compound	space group	case	functional	remark	result	experiment
MgRh2Al	#123	-	r2SCAN	-	shear modulus 99.6 GPa; Young's modulus 251 GPa; Poisson ratio 0.26; density 7.74 g/cm³; hydrostatic bulk modulus 172 GPa; universal anisotropy index 0.01	-
Cs2GdErTe4	#164	-	r2SCAN+rVV10	4f levels left out	energy above hull 0.0 meV/atom; density 5.90 g/cm³; net moment without the 4f moments of Er 0.00 μB per formula unit	-
Ca3CoRhO6	#15	-	HSE06	-	computed least direct gap 1.53 eV	-
MgV4Rh5	#123	-	r2SCAN	-	unscreened plasma energy of free electrons 4.62 eV; least unscreened plasma energy over polarisations 3.66 eV; lowest plasmon 10.76 eV; plasmonic quality −ε1/ε2 at 633 nm 0.07; sunlight absorbed by an opaque piece 35 %; daylight through a 10 nm film 12 %	-
Ca2Ag9Zn3	#21	-	r2SCAN	-	colour CIELAB (L*) 91; colour CIELAB (a*) 0.00; colour CIELAB (b*) 5; colour CIELAB (C*) 5	-
Ni17O4(AsO6)2(AsO4)4	#10	-	r2SCAN+U shifted to the HSE06 gap	-	refractive index at long wavelengths 1.98; electronic permittivity 3.92; refractive index at 589 nm 2.02; birefringence at long wavelengths 0.021; birefringence at 589 nm 0.021; Abbe number 33	-
Ag3VSe4	#31	-	r2SCAN+rVV10	-	distance to the next valence band 0.52 eV	-
Ca2MgRh4Sb3	P-4m2	-	r2SCAN	-	states at the Fermi level 0.57 per eV per atom	-
C12H15Cl3NO5P	#4	-	r2SCAN+rVV10	-	electrons per atom (filled shells, O 2p) 4.6; band centre from the valence band top (filled shells, O 2p) -3.28 eV; electrons per atom (filled shells, N 2p) 3.2; band centre from the valence band top (filled shells, N 2p) -4.44 eV; electrons per atom (filled shells, Cl 3p) 5.0; band centre from the valence band top (filled shells, Cl 3p) -3.03 eV	-
Cu2AgZn2Al2	#12	-	r2SCAN	-	formation energy -0.05 eV per atom	-
BaZnF4	#88	-	r2SCAN	-	electrons per atom (filled shells, Ba 5p) 5.9; band centre from the valence band top (filled shells, Ba 5p) -8.59 eV; electrons per atom (filled shells, Zn 3d) 9.9; band centre from the valence band top (filled shells, Zn 3d) -2.47 eV; electrons per atom (filled shells, F 2p) 5.8; band centre from the valence band top (filled shells, F 2p) -1.60 eV	-
CrTeS	#216	-	r2SCAN	-	sizes of spin moments (with spin-orbit coupling, Cr) 2.46 μB	-
UO2(H3PO2)(H2PO2)2	#19	-	HSE06	-	computed band gap 4.48 eV	-
BaIn2Sn9	R-3m	-	r2SCAN	-	colour CIELAB (L*) 88; colour CIELAB (a*) 1; colour CIELAB (b*) -3; colour CIELAB (C*) 3	-
C14H16NiO2P2Se4	#2	-	r2SCAN+rVV10 shifted to the HSE06 gap	-	refractive index at 589 nm (at 30° from a) 1.91; refractive index at 589 nm (at 27° from c) 1.94; refractive index at 589 nm (at 56° from b) 2.09	-
Ti2InN	#194	-	r2SCAN	-	mean Bader basin volume (Ti) 10.3 Å³; mean Bader basin volume (In) 24.6 Å³; mean Bader basin volume (N) 11.9 Å³	-
Ti2CrPd	#123	-	r2SCAN	-	field gradient Vzz (Ti) 0.78 ×10²¹ V/m²; field gradient's asymmetry (Ti) 0.00; quadrupole coupling size (Ti) 4.64 MHz; highest NQR line (Ti) 0.994 MHz; field gradient Vzz (Cr) 3.84 ×10²¹ V/m²; field gradient's asymmetry (Cr) 0.00	-
Cs2CrRhS4	#15	-	r2SCAN+rVV10	-	electron mass (along b) 8.9 m_e; electron mass (normal to the bc plane) 9.6 m_e; electron mass (along c) 14 m_e	-
ordered GeTe0.5Se0.5	#6	-	r2SCAN+rVV10	-	bulk modulus 38 GPa	GeTe0.5Se0.5 (alloy, R3m): bulk modulus = 43 GPa (synchrotron powder XRD in a diamond anvil cell)
EuPb2Bi	#123	Mössbauer signal from 151Eu nuclei	r2SCAN+rVV10	-	isomer shift against EuF3 (Eu) -10.2 mm/s; quadrupole coupling (Eu) 4.44 mm/s; field gradient Vzz (Eu) 3.53 ×10²¹ V/m²; field gradient's asymmetry (Eu) 0.00	-
Rh2GeSb	Pmc21	-	r2SCAN	-	reflectance (450 nm) 49 %; reflectance (550 nm) 54 %; reflectance (633 nm) 51 %; reflectance (650 nm) 51 %	-
La4SiAsSe2	P2/m	-	r2SCAN+rVV10	-	elastic constant (C44) 56.2 GPa; elastic constant (C55) 55.7 GPa; elastic constant (C66) 42.3 GPa; elastic constant (C15) -20.2 GPa; elastic constant (C25) 20.6 GPa; elastic constant (C35) 0.3 GPa	-
K2PdSe2	#71	-	r2SCAN+rVV10	-	mean electron effective mass 0.58 electron masses	-
Ag2RhGa	#123	-	r2SCAN	-	resistivity times mean free path along worst axis 34.4 ×10⁻¹⁶ Ω m²	-
LiSbOS	#29	-	r2SCAN+rVV10	-	mean electron effective mass 0.43 electron masses	-
ordered YSe1.75S0.25	#1	-	HSE06	-	computed band gap 0.43 eV	-
RbKPb2Cl6	#38	-	r2SCAN+rVV10	-	volume 33.1 Å³ per atom	-
Mg2Pd4Sn3	#12	-	r2SCAN	-	states at Fermi level with spin-orbit coupling 0.34 per eV per atom	-
Tb5C2Br9	P21/c	-	r2SCAN+rVV10	-	electrons per atom (filled shells, Tb 5d) 1.9; electrons per atom (filled shells, C 2p) 3.2; electrons per atom (filled shells, Br 4p) 5.3; band centre from the valence band top (filled shells, Br 4p) -3.68 eV	-
Rb3HgMn2Cl9	#164	-	r2SCAN+U+rVV10	-	energy above hull 16 meV/atom; density 3.69 g/cm³; formation energy with spin-orbit coupling -1.739 eV/atom	-
SmTbO2Br2	#99	-	r2SCAN+rVV10	-	volume 20.3 Å³ per atom	-
β-Zr2O(PO4)2	-	-	r2SCAN	-	hole mass (along b) 2.8 m_e; hole mass (along a) 2.8 m_e; hole mass (along c) 16 m_e	-